Computed values

Ag3AuCd4Sb4 in P-43m; PET-OMAD-S (machine-learned potential); volume: 23.4 Å³ per atom
Mg6TeSeO12 in R-3; DFT-PBEsol; elastic constant C44: 78.70 GPa; highest zone-centre vibration of the computed cell: 771.6 cm⁻¹; energy of mixing from Mg3TeO6 and Mg3SeO6 in the R-3 structure: 9.153 meV/atom; Poisson's ratio (Hill average): 0.264; longitudinal speed of sound in a polycrystal: 7.401 km/s; transverse speed of sound in a polycrystal: 4.189 km/s
Sc2In2AlN5 in C2/m, (100) surface, 4.6 Å film; DFT (r2SCAN); work function: 5.01 eV
NbAs2 in C2/m, (100) surface, 12.3 Å film; DFT-PBEsol; work function: 4.74 eV
AlGa2N3 in Imm2; HSE06@PBE; calculated smallest direct gap: 3.795 eV; vs expt.: AlGa2N3 (alloy, P63mc): band gap 4.09 eV (film, photoluminescence peak)
ordered Sn0.5Ge0.5 in C2/m; PW91; calculated band gap: 0.00 eV
orthorhombic germanium(II) selenide, two-dimensional crystal, 3L; rev-vdW-DF2 (remark: doubtful); cleavage energy: 0.46 J/m²
fluorite-type cobalt disilicide(111) surface in Fm-3m, thickness t = 15.5 Å; DFT (LDA) (remark: doubtful: it includes the strain energy of another functional's geometry); surface energy: 1.77 J/m²
RhCo2 in Immm; DFT-PBEsol (remark: without LO-TO splitting); highest zone-center phonon: 238 cm⁻¹
nickel cobalt sulphide in I41/amd; DFT (LDA); density of states within about 0.4 eV of the Fermi level: 0.528 states/eV per atom
CoPdNi(11-20) surface in P3m1, thickness t = 5.2 Å; vdW-DF2; work function: 4.55 eV
Hf4ZrN5 in I4/m; r²SCAN+rVV10; density of states within about 0.4 eV of the Fermi level: 0.298 states/eV per atom
C40 tantalum disilicide(0001) surface, thickness t = 8.7 Å; DFT-PBE; calculated band gap: 0.00 eV; vs expt.: bulk TaSi2 (P6422): band gap 0 eV (a metal, no gap)
ordered Ta0.5Nb0.5SbO5 in P1; DFT-PBEsol (remark: doubtful: it includes the strain energy of another functional's geometry); formation energy: -2.08 eV per atom
Ca2VN3(001) surface in C2/c, thickness t = 5.7 Å; PBE0; electron affinity: 1.85 eV
HfSnS4 in Imma, (110) surface, 7.7 Å film; GLLB-SC; calculated band gap: 2.00 eV